Computed values

Q: What does AM05 give for NaNbO3 (Pm-3m)?
A: The calculated smallest direct gap is 2.401 eV.
Experiment gives NaNbO3 (Pbcm) a smallest direct gap of 4.45 eV (295 K, spectroscopic ellipsometry).